## Ga3Al3Sb2PAs3 [Cm, monoclinic], +3% axial strain in the [100] direction
GW (G₀W₀@r2SCAN) results
calculated lowest direct band-gap energy E_dir: 1.752 eV

## Cu4ScInAl2S4Se4 [C2, monoclinic], -2% equibiaxial strain in (100)
r2SCAN results
calculated lowest direct band-gap energy E_dir: 1.276 eV

## Sc2CuAgO4 [P-6m2, hexagonal]
GW (G₀W₀@PBE) results
calculated lowest direct band-gap energy E_dir: 3.250 eV

## C20H8F2Mn2O8S2 [P-1, triclinic]
DD-RSH-CAM+SOC results
calculated lowest direct band-gap energy E_dir: 5.030 eV

## CuCd2ScTe4 [I-42m, tetragonal]
HSE03 results
calculated lowest direct band-gap energy E_dir: 2.046 eV
hole effective mass (harmonic mean over directions): 3.407 m₀

## ZnSiO3 [Ibam], +2% uniaxial strain along [001]
WC results
calculated lowest direct band-gap energy E_dir: 3.622 eV

## Bi12HfO20 [I23]
HSE06 results
calculated lowest direct band-gap energy E_dir: 3.993 eV

## KAgO2 [Pmmm, orthorhombic]
HSE12 results
calculated lowest direct band-gap energy E_dir: 3.345 eV
hole effective mass (harmonic mean over directions): 1.660 m₀

## TlSnSbBr6 [P312, trigonal], fixed TlGeSbBr6 cell
HSE12s results
calculated lowest direct band-gap energy E_dir: 2.448 eV

## MgGa2SnO6 [P-3m1, trigonal]
SCAN0 results
calculated lowest direct band-gap energy E_dir: 3.131 eV
median of the optical transition energies: 12.42 eV

## C11H13ClN2O [P-1], +1.5% uniaxial strain along [100]
HSE06+D3 results
calculated lowest direct band-gap energy E_dir: 4.190 eV

## ilmenite-type ZnGeO3, -1.5% equibiaxial strain in (11-20)
PBEsol results
calculated lowest direct band-gap energy E_dir: 2.566 eV

## Hg2Mg4S3Se3 [P3m1, trigonal]
PBEsol results
calculated lowest direct band-gap energy E_dir: 0.799 eV

## Cd4GeSiO8 [P2/m, monoclinic], fixed Cd4SnSiO8 cell
HSE06 results
calculated lowest direct band-gap energy E_dir: 2.062 eV

## CsTaSb2O8 [C2/m, monoclinic]
HSE06 results
calculated lowest direct band-gap energy E_dir: 4.378 eV

## LaAuO2 [P2/c, monoclinic]
revM06 results
calculated lowest direct band-gap energy E_dir: 3.606 eV

## K2In3 [I4/mmm, tetragonal]
AM05 results
remark: doubtful: the gap is so narrow that the bands may be crossed or inverted
calculated lowest direct band-gap energy E_dir: 0.187 eV

## LaTaN2O [Fmmm, orthorhombic], initial structure: Fmmm
HSE06 results
calculated lowest direct band-gap energy E_dir: 1.646 eV
median of the optical transition energies: 6.018 eV
measured: LaTaN2O (alloy, Imma): band gap 2.0 eV (optical measurement)

## Mg2YSbO6 [R3]
HSE06 results
calculated lowest direct band-gap energy E_dir: 5.567 eV

## ScGaNb2O8 [P-1, triclinic], +4.5% equibiaxial strain in (010)
HSE06 results
calculated lowest direct band-gap energy E_dir: 4.341 eV

## CdZrN2 [I41/amd]
HSEsol results
calculated lowest direct band-gap energy E_dir: 2.744 eV
hole effective mass (harmonic mean over directions): 0.526 m₀

## CB4Cl6O [R3m, rhombohedral], P = 1 GPa
evGW0@PBEsol results
calculated lowest direct band-gap energy E_dir: 7.073 eV

## C6H5NSe3 [P2_1/m, monoclinic], P = 1 GPa
HSE06+D3(BJ) results
calculated lowest direct band-gap energy E_dir: 1.303 eV
hole effective mass (harmonic mean over directions): 1.848 m₀

## MoSe2 [P-6m2, hexagonal]
PBEsol results
calculated lowest direct band-gap energy E_dir: 1.517 eV
measured: MoSe2 (P63/mmc): smallest direct gap 1.42 eV (bulk)